Crystal, Space group, Case, lab value, Functional, E_form [eV per atom]
vacancy-ordered layered perovskite Cs₃Bi₂Br₉, -, -, -, r²SCAN+D4, -1.42
Cs1 O8 Te3 Y1, #148, -, -, rVV10, -1.84
Nb2 O7 Sr2, #36, -, -, r²SCAN+D4, -3.24
Ga3 Ge2 Nd3 O10 S3, #190, -, -, r²SCAN+D3, -2.39
C15 CaAl₂, #227, -, formation enthalpy -100 kJ/mol, LAK, -0.35
MoB-type WB, -, -, "formation enthalpy -63 kJ/mol (α, tetragonal Bg α-MoB-type, 298 K)", optB86b-vdW, -0.37
orthorhombic CuFe₂S₃, -, -, -, optB88-vdW, -0.45
F1 Hg1, #139, -, "formation enthalpy -485 kJ/mol for Hg2F2, or -1.257 eV/atom", optB88-vdW, -1.27
Cu6 La4 Mn1 S10, #2, -, -, DFT (PBE), -1.20
Ni2Si, Pnma, -, formation enthalpy -33.6 kcal/mol (298 K), HSE06+D3, -0.69
hexagonal Laves phase GdRu₂, -, -, "formation enthalpy -65.1 kJ/mol (powder, direct synthesis calorimetry)", r²SCAN+D3, -0.26
Ag2 Rb1 S4 Sb1, #154, -, -, optB86b-vdW, -0.40
B6 Cl1 K3 O10, #160, -, -, vdW-DF3-opt2, -2.52
AgTe, Pnma, -, -, OFR2, -0.04
Si3 Y5, #193, -, -, RPBE, -0.71
GdFeO3, Pnma, -, "formation enthalpy -1360 kJ/mol (298.15 K, solid-state electrochemical cells and DSC)", r²SCAN+D3, -2.79
alpha-CsCl, -, -, formation enthalpy -433 kJ/mol (298 K), HSE06+D3, -2.28
Cd4P2I3, Pbca, -, -, rev-vdW-DF2, -0.34
cotunnite-type ThS₂, -, -, formation enthalpy -626 kJ/mol (298.15 K), OFR2, -2.16
antifluorite Li₂S, -, geometry optimized with r2SCAN, formation enthalpy -441.4 kJ/mol (298.15 K), RPA, -1.55
corundum-type Co₄Nb₂O₉, -, -, -, r²SCAN+rVV10, -1.99
Tl2Hg3Te4, C2/c, -, -, AM05, -0.18
A15 Zr₃Au, -, -, -, HSE06 hybrid DFT, -0.35
B6 Ca10 Ge16 O51, #32, -, -, r²SCAN+D3, -2.47
I4 Se1 Tl6, #128, -, "formation enthalpy -609.7 kJ/mol (298 K, EMF)", r²SCANh, -0.71
tetragonal KO₂, #139, -, "formation enthalpy -284.51 kJ/mol (single crystal, 298.15 K, solution calorimetry)", r2SCAN meta-GGA, -0.93
TmPO4, I41/amd, -, "formation enthalpy -1965 kJ/mol (powder, 298.15 K, oxide-melt solution calorimetry)", HSE06 hybrid DFT, -3.21
Cs1 O3 V1, #57, -, -, vdW-DF3-opt2, -2.53
rhombohedral AgTaO₃, #161, -, -, vdW-DF2, -2.32
Cd2SnO4, Pbam, -, -, rVV10, -1.48
HfRh3, Pm-3m, -, -, revPBE, -0.72
In1 Nb1 O6 Sr2, #14, -, -, DFT (PBE), -2.60